With r2SCAN meta-GGA, we obtain for KNaNpCl6 (space group Cm, monoclinic) a max. atomic spin moment ms of 3.073 μ_B.
With HSE06 hybrid DFT, we obtain for ordered Sn0.5Si0.5O2 (space group P312, trigonal) (-3% isotropic strain within the (0001) plane) a calculated electronic band gap of 3.6 eV.
With rVV10, we obtain for C2H6Cl5TaTe (space group Cmc21) (at 1 GPa) (remark: without LO-TO splitting) a highest optical phonon frequency at Γ of 3107 1/cm.
Calculations on Co2Pd5Ni5 (space group C2/m) with SevenNet-0 (machine-learned potential) yield a mean atomic volume of 13 A^3/atom.
With evGW0@r2SCAN, we obtain for Ag2ZnSiSSe3 (space group Cm, monoclinic) (+2.4% equibiaxial strain in (001), other strain components zero) a calculated minimum direct energy gap of 1.782 eV.
Calculations on UCoP2 (space group P4/nmm, tetragonal) (uniaxial strain ∥ [001]: +2%) with r2SCAN meta-GGA yield an average DOS within approximately ±0.2 eV of the Fermi level of 0.658 states/eV per atom, a spin polarization near the Fermi level of 64.01 % and a max. atomic spin moment ms of 2.096 μ_B.
With PET-OMat-S (machine-learned potential), we obtain for PdCu (space group R-3m, rhombohedral) a mean atomic volume of 14 A^3/atom. When PdCu (Pm-3m) is measured, the volume is 13.34 Å³/atom (diffraction).
With HSE06 hybrid DFT, we obtain for HgZn5Se2Te4 (space group P3m1, trigonal) a calculated minimum direct energy gap of 0.762 eV.
With rSCAN, we obtain for Ag6BiPS6 (space group R3, rhombohedral) an electron effective mass of 0.43 m_0.
With r2SCAN meta-GGA, we obtain for Cu5Zn2Ga (space group I4/mmm) (+3.6% uniaxial strain along [110]) an average DOS within approximately ±0.2 eV of the Fermi level of 0.259 states/eV per atom, a total energy per atom referenced to zero strain of 1.138 meV/atom and a uniaxial tensile stress (negative in compression) of 1.521 GPa.
Calculations on Mn4Pt5 (space group I4/mmm) with r2SCAN meta-GGA (remark: not the ground state) yield an average DOS within approximately ±0.2 eV of the Fermi level of 0.382 states/eV per atom, a spin polarization near the Fermi level of 1.38 % and a max. atomic spin moment ms of 4.152 μ_B.
Calculations on Nb2W2S7Se (space group P3m1) (+3.6% shear strain between [1-100] and [0001]) with DFT-LDA yield a calculated electronic band gap of 0.0 eV.
With DFT (PBEsol), we obtain for NiAs-type AlAs (-2% isotropic strain within the (0001) plane) an average DOS within approximately ±0.2 eV of the Fermi level of 0.231 states/eV per atom, a Fermi velocity averaged over the Fermi surface of 6.228 10⁵ m/s and an avg. in-plane stress (+ = tension) of -3.327 GPa.
Calculations on RbAgC2 (space group P42/mmc, tetragonal) with HSE12s (remark: doubtful) yield a reciprocal of the direction-averaged inverse hole effective mass of 1.306 m_0.
With r2SCAN meta-GGA, we obtain for β-Ta2N (uniaxial strain ∥ [1-100]: -2.4%) an average DOS within approximately ±0.2 eV of the Fermi level of 0.335 states/eV per atom and a uniaxial tensile stress (negative in compression) of -8.710 GPa.
Calculations on MnCu4S5 (space group I-4) (+2% biaxial strain in the (001) plane) with DFT (PBEsol) yield a lattice strain Δd/d0 of the (001) planes of -2.821 %.
With HSE06+D3(BJ), we obtain for YCu2Sc2Te2O4 (space group I4/mmm, tetragonal) a calculated electronic band gap of 0.0 eV.
With rev-vdW-DF2, we obtain for WSSe (space group P-6m2, hexagonal) (+1% equibiaxial strain in (0001), other strain components zero) a reciprocal of the direction-averaged inverse hole effective mass of 0.740 m_0, a total energy per atom referenced to zero strain of 2.938 meV/atom and an avg. in-plane stress (+ = tension) of 2.528 GPa.
With r2SCAN meta-GGA, we obtain for RuInF6 (space group R-3m, rhombohedral) (remark: not the ground state) a max. atomic spin moment ms of 1.781 μ_B.
With HSE06 hybrid DFT, we obtain for Sc2Hg3Sb4 (space group P-43m) (+3.6% uniaxial strain along [110], other dimensions held) a calculated minimum direct energy gap of 1.016 eV.
Calculations on ZrPd5In (space group P4/mmm, tetragonal) with DFT (PBEsol) yield an average DOS within approximately ±0.2 eV of the Fermi level of 0.239 states/eV per atom, a Hill shear modulus of 60.52 GPa, a Hill-averaged Young's modulus of 160.3 GPa, an elastic constant C11 of 210.1 GPa, an elastic constant C12 of 126.2 GPa and an elastic constant C13 of 127.7 GPa.
Calculations on La4PtSeS2 (space group Cmmm, orthorhombic) with r2SCAN meta-GGA yield a mean atomic volume of 27 A^3/atom.
Calculations on Nb5Mo (space group P4/mmm, tetragonal) (+5.4% [001]/[110] shear strain) with MACE-MPA-0 (machine-learned potential) yield a total energy per atom referenced to zero strain of 0.174 meV/atom and a shearing stress (τ) of 0.291 GPa.
Calculations on C15Bi2O15W3 (space group P-1, triclinic) (at p = 0.5 GPa) with r2SCAN+rVV10 yield a frequency of the lowest Γ-point optical mode (negative values denote imaginary frequencies) of 17.65 1/cm.